Compound; Symmetry; System; Functional; Remark; Result; measured
MnBeTe2; Cm; -; HSE06; not the ground state; "average distance between Be and its 4 nearest neighbours 2.473 Å; average distance between Mn and its 4 nearest neighbours 2.750 Å"; -
monoclinic Cd2Ba2As3; C2/m; Cu dopant on a Cd site (site 2 of 2), 1 in 12; N12; doubtful: it includes the strain energy of another functional's geometry; substitutional energy 0.5 eV; -
orthorhombic SnAu2Ba2(010) surface; Immm; 6.4 Å film; r2SCAN; -; electron affinity χ 2.7 eV; -
tetragonal PdFe3Ti4; P4/mmm; neutral Pd-site vacancy, 32-atom cell, from the pure elements; MACE-MPA-0 (machine-learned potential); -; ΔE_f 1.6 eV; -
Ta2S3; P21/m; (110) surface, 11.4 Å film; HSE06; doubtful: the gap is so narrow that the bands may be crossed or inverted; calculated energy band gap 0.1 eV; -
tetragonal Ga2CuRh4Mn; P4/mmm; neutral Ga-site vacancy (site 1 of 2), 32-atom cell; r2SCAN; not the ground state; "density of states within about 0.4 eV of the Fermi energy 0.855 states/eV per atom; near-E_F spin polarization 19.46 %; total spin magnetic moment of the cell 17.04 μB; highest spin moment of any atom 3.857 μB"; -
orthorhombic InAgS2(100) surface; Pmn2_1; 4.1 Å film; PBEsol; -; electron affinity χ 4.0 eV; -
monoclinic Hg2Cd2MgO5; C2/m; -; MACE-MPA-0 (machine-learned potential); -; "Hill-averaged shear modulus G_H 30.89 GPa; Hill Young's modulus E_H 84.43 GPa; ω_max(Γ) of the simulation cell 385.5 cm-1; Hill-averaged Poisson ratio 0.366; longitudinal sound speed in the polycrystalline material 4.061 km s⁻¹; v_t (polycrystal) 1.864 km s⁻¹"; -
trigonal HgCd5S4Se2; P3m1; neutral Cd-site vacancy (site 4 of 5), 36-atom cell, from the pure elements; r2SCAN+D4; -; ΔE_f 4.5 eV; -
hexagonal SnRh3(10-10) surface; P6_3/mmc; 9.6 Å film; PBEsol; -; workfunction 4.7 eV; -
orthorhombic Mn2CrSrF8(010) surface; Cmmm; 11.1 Å film; HISS; not the ground state; magnetization M 1.2 μB per atom; -
trigonal NbTa7C4; P3m1; neutral Ta-site vacancy (site 7 of 7), 48-atom cell, from the pure elements; r2SCAN+D3(BJ)-ATM; -; ΔE_f 5.4 eV; -
full-Heusler AlCo2Mn; -; Cu dopant on a Co site, 1 in 16; PBEsol; -; "cell parameter a 5.644 Å; ⟨d_NN⟩ (dopant site, 8-fold coordination) 2.482 Å; relative change in mean atomic volume 1.033 %"; -
hexagonal Pb7F12Cl2; P-6; neutral F-site vacancy (7-fold site), 42-atom cell, from the pure elements; r2SCAN; -; ΔE_f 5.2 eV; -
YFBr2; -; sheet; AM05; -; IP 7.1 eV; -
monoclinic Ni3PdCo; Cm; -; GAM; -; "density of states within about 0.4 eV of the Fermi energy 1.321 states/eV per atom; near-E_F spin polarization -74.56 %; highest spin moment of any atom 1.894 μB"; -
orthorhombic Al4InP3As2; Imm2; -; r2SCAN; -; ΔE_f -0.6 eV/atom; -
rhombohedral Cu8Ag(10-11) surface; R-3; 7.6 Å film; r2SCAN+D4; -; γ_surf 2.1 J/m²; -
BaAs2P; C2/m; -; r2SCAN; -; electron effective mass 0.42 mₑ; -
Co2VSiGe; Cmcm; -; r2SCAN+rVV10; doubtful: it includes the strain energy of another functional's geometry; ΔE_f -0.1 eV/atom; -
orthorhombic Ni3PtPdCo3; Fmmm; -; EAM (force field); -; "Hill-averaged shear modulus G_H 60.65 GPa; Hill Young's modulus E_H 164.3 GPa; ω_max(Γ) of the simulation cell 290.3 cm-1; mixing enthalpy with respect to Pmmm Co3Pt2Ni3 and Pmmm Co3Pd2Ni3 5.831 meV per atom; Hill-averaged Poisson ratio 0.355; longitudinal sound speed in the polycrystalline material 4.854 km s⁻¹"; -
monoclinic Pb2SrI6; C2/m; -; r2SCAN+rVV10; -; orientationally averaged effective hole mass (harmonic average) 1.423 mₑ; -
ZnCdMnNbO6; P1; -; MACE-MPA-0 (machine-learned potential); -; "Hill-averaged shear modulus G_H 55.42 GPa; Hill Young's modulus E_H 145.7 GPa; ω_max(Γ) of the simulation cell 720.4 cm-1; mixing enthalpy with respect to P1 Zn2MnNbO6 and P1 Cd2MnNbO6 5.958 meV per atom; Hill-averaged Poisson ratio 0.315; longitudinal sound speed in the polycrystalline material 5.915 km s⁻¹"; -
monoclinic MnGeCl4; C2/m; two-dimensional (2D) nanosheet, 2 layers; LDA; -; electron affinity χ 4.8 eV; -
orthorhombic NiWGe; Pnma; -; PBEsol; -; ΔE_f -0.1 eV/atom; -
Rb2AgNbS4; Fddd; (100) surface, 7.3 Å film; r2SCAN; -; "mean NN distance 2.547 Å; film thickness t from the outermost nuclear positions 6.912 Å; shortest interatomic distance d_min 2.124 Å"; -
Ti2Ag; I4/mmm; As substituting for Ti, 1 in 18; HSE06; -; density of states within about 0.4 eV of the Fermi energy 0.510 states/eV per atom; -
tetragonal Zn2ScLa(110) surface; P4/mmm; 7.3 Å film; r2SCAN; -; workfunction 3.4 eV; -
hexagonal GaInS3; P6_1; -; PBEsol; -; "calculated max. energy gap near E_F 2.070 eV; calculated E_LUMO − E_HOMO 2.070 eV"; band gap = 2.73 eV (imaging spectroscopic ellipsometry)
Sc4GeSe3; I4/mmm; -; r2SCAN; -; density of states within about 0.4 eV of the Fermi energy 0.411 states/eV per atom; -
RuCo4In3; P4/mmm; -; PET-OMat-S (machine-learned potential); -; V/N 15 Å3/atom; -
Zn2SnO4; Cmmm; (110) surface, 4.8 Å film; rigid-ion Morse (force field); -; γ_surf 0.8 J/m²; -